Calculated properties

r2SCAN run on CaCl2 [Pbcn] finished: unit-cell parameter a = 6.289 angstrom, lattice constant b = 7.654 angstrom, c = 6.924 angstrom; vs expt.: a = 6.268, b = 7.619, c = 6.923 Å (cell quoted from ICSD 56769, on the paper's own axes)
PBEsol run on Ti2Cu3 [I4/mmm] finished: atomic volume = 13.4 Å³/atom; vs expt.: volume 13.77 Å³/atom (diffraction)
N12 run on SiC [P4_2/mnm] finished: Debye temperature Θ_D from the average sound velocity = 1044 K; vs expt.: SiC (3C, F-43m): Debye temperature 1200 K
PBEsol run on FrNaH2 [P4/nmm] (remark: without LO-TO splitting) finished: highest-frequency Γ mode without LO–TO splitting = 804 cm⁻¹
rVV10 run on BiSbSe2Te [P21/m] (remark: doubtful: the gap is so narrow that the bands may be inverted) finished: directionally averaged hole effective mass (harmonic mean) = 0.152 mₑ
r2SCAN run on rutile (TiO2) finished: elastic tensor component C44 = 128.0 GPa, Poisson's ratio (Voigt–Reuss–Hill average) = 0.282, longitudinal sound velocity v_l (polycrystalline) = 9.634 km s⁻¹, polycrystalline shear wave velocity = 5.307 km s⁻¹, Debye temperature Θ_D from the average sound velocity = 806.7 K; vs expt.: C44 125 GPa (rutile, single crystal, 293 K), Poisson's ratio 0.28 (rutile), longitudinal speed of sound 9.26 km/s (rutile, polycrystal, Hill average from single-crystal data), transverse speed of sound 5.04 km/s (rutile), Debye temperature 760 K (rutile)
HSE06 run on MgHg4Te5 [Cm], substitutional Ga on the Hg site (Ga_Hg) (site 3 of 4), 1 in every 12 substituted (remark: doubtful: it includes the strain energy of another functional's geometry) finished: substitution energy E_sub = 0.34 eV
PBEsol+DMFT run on Heusler LiNi2Ge, neutral Ge-site vacancy (V_Ge), 32 atoms per supercell finished: long-time d-shell moment in the paramagnet (maximum over sites) = 0.105 Bohr magnetons, maximum equal-time d-shell moment = 0.964 Bohr magnetons